Within HSE06 hybrid DFT, monoclinic Cu2SiS3 (+5.4% [100]/[010] shear strain) is found to have a calculated smallest direct gap of 2.489 eV, a hole mass (harmonic mean over directions) of 0.768 m_e, an energy relative to the unstrained cell of 6.207 meV/atom and a shear stress of 2.056 GPa. As measured, unstrained Cu2SiS3 (Cc) has a band gap of 2.56 eV (powder).
C13H10P4O5 [C2] was studied in r²SCAN+D4 (remark: doubtful: the cell isn't fully relaxed), where its hole mass (harmonic mean over directions) equals 2.781 m_e.
Within r²SCAN+D3(BJ), Sb2PTe3 [Cm] is found to have a mean distance from the Sb site to its first shell of neighbours of 2.968 Å.
MoPdS4 [P21/c, No. 14] was studied in HSE06 hybrid DFT, where its volume equals 16.4 Å³/atom.
monoclinic Pt3Si (+1.5% equibiaxial strain in (001), other strain components zero) was studied in HSE06 hybrid DFT, where its calculated band gap equals 0.00 eV.
Within rigid-ion Morse (force field), MgZn5O6 [C222, No. 21] (+1.6% equibiaxial strain in (010), other strain components zero) is found to have an energy relative to the unstrained cell of 5.569 meV/atom and a mean in-plane stress, positive in tension of 4.497 GPa.
Within r2SCAN meta-GGA, Pb2Pd3O5 [Cmmm] (at 15 GPa) (remark: doubtful) is found to have a volume of 13.0 Å³/atom.
Ag3AuHg2O8 [P-1] was studied in MACE-MPA-0 (machine-learned potential), where its volume equals 13.7 Å³/atom.
CaAu2 [P6/mmm, No. 191] was studied in WC, where its density of states within about 0.2 eV of the Fermi level equals 0.302 states/eV per atom.
Within GGA-PBEsol, CaCuAs [P-6m2, No. 187] is found to have an elastic constant C13 of 26.48 GPa, an elastic constant C33 of 105.5 GPa, an elastic constant C44 of 31.55 GPa, a Poisson's ratio (Hill average) of 0.253, a longitudinal speed of sound in a polycrystal of 5.078 km/s and a transverse speed of sound in a polycrystal of 2.921 km/s.
Li2MgSiS2Te2 [C2, No. 5] was studied in SG4, where its energy of formation equals -0.80 eV/atom.
Within PET-OMat-S (machine-learned potential), NiAgSn6 [P3, No. 143] is found to have a transverse speed of sound in a polycrystal of 0.792 km/s and an elastic Debye temperature of 92.21 K.
Within rVV10, C10H7As3 [P-1, No. 2] is found to have a bulk modulus of 12 GPa.
MgCdPbHgSe4 [I-4, No. 82] (at 6 gigapascals) was studied in PBE0, where its calculated smallest direct gap equals 3.039 eV.
Within GGA-PBEsol, Nb4V4Ru4Al3Ga [P-43m] (on the lattice of Nb4Mn4Ru4Al3Ga) is found to have a density of states within about 0.4 eV of the Fermi level of 0.595 states/eV per atom, a spin polarisation near the Fermi level of 3.45 % and a largest spin moment on one atom of 1.881 μB.
TaRh4Al5 [P4/mmm, No. 123] was studied in PET-OMAD-S (machine-learned potential) (remark: without LO-TO splitting), where its top optical phonon equals 386 cm-1.